| formula | symmetry | case | functional | remark | result | expt. |
|---|---|---|---|---|---|---|
| CoInAlSe₄ | I4̄ | - | HSE06 | - | magnetic moment 0.43 μB/atom | - |
| La₃Co₂Zn₂ | C2/m | - | r²SCAN | - | D(E) averaged from about 0.2 eV below to about 0.2 eV above EF 0.731 states/eV per atom | - |
| RbAmO₂F₂ | R3̄m | - | HSE06 | - | magnetic moment 0.67 μB/atom | - |
| tetragonal CsAuBr₃ perovskite | - | (001) in-plane biaxial strain of -2.4% | HSE06@PBE | - | calculated min. direct gap 0.806 eV | unstrained CsAuBr3 (I4/mmm): band gap 1.6 eV (optical measurement) |
| SiO2 | Fd-3m | +4.5% uniaxial strain along [111] | r²SCAN | - | volume per atom 17.3 Å^3/atom | unstrained SiO2 (Fd-3m): volume 15.04 Å³/atom (diffraction) |
| BeSe (beryllium selenide) | P3̄m1 | - | SevenNet-0+D3(BJ) (machine-learned potential) | doubtful: it relaxed to a cell whose proportions differ from the given one's by over 8% | volume per atom 17.9 Å^3/atom | - |
| V4IrNi3 | R-3m | - | PBEsol | - | magnetic moment 0.15 μB/atom | - |
| Li8SnGeO8 | Amm2 | - | DD-RSH-CAM | - | calculated bandgap energy 7.23 eV | - |
| SrHfO₃ (strontium hafnate) | Cmcm | +2% [100] uniaxial strain | PBEsol | - | volume per atom 20.9 Å^3/atom | - |
| Ti₆RuRh | I4/mmm | - | HSE06 | - | volume per atom 15.7 Å^3/atom | - |
| Ba2Zn2PAsO | Cm | - | HSE06 | - | calculated min. direct gap 1.600 eV | - |
| Sr₂Cu₂BiSb | P4̄m2 | in the Ca₂Cu₂BiSb lattice | PBEsol | - | D(E) averaged from about 0.4 eV below to about 0.4 eV above EF 0.075 states/eV per atom; Voigt–Reuss–Hill shear modulus 38.22 GPa; E_Hill 99.22 GPa; elastic stiffness c11 129.8 GPa; elastic stiffness c12 76.30 GPa; elastic stiffness c13 39.30 GPa | - |
| Ge₂Bi₂S₅ | P3m1 | P3m1 site ordering, fraction of unlike pairs = 21% | r²SCAN+rVV10 | - | E_rel (reference: P3̄m1 ordering, 29% unlike pairs) 55.23 meV atom⁻¹ | - |
| CrCu₃ | I4/mmm | - | PBEsol | - | D(E) averaged from about 0.4 eV below to about 0.4 eV above EF 0.391 states/eV per atom; Voigt–Reuss–Hill shear modulus 67.99 GPa; E_Hill 177.4 GPa; max. atomic spin moment ms 3.066 μB; Poisson's ratio νH in the Hill approximation 0.305; longitudinal sound velocity vl (polycrystalline) 5.364 km/s | - |
| BeSn₂ZnTe₄ | C2/m | (001) in-plane biaxial strain of -1% | PBEsol | - | volume per atom 25.2 Å^3/atom | - |
| CoFe₇B₄ | Amm2 | under an applied pressure of 12 GPa | OFR2 | - | magnetic moment 1.09 μB/atom | - |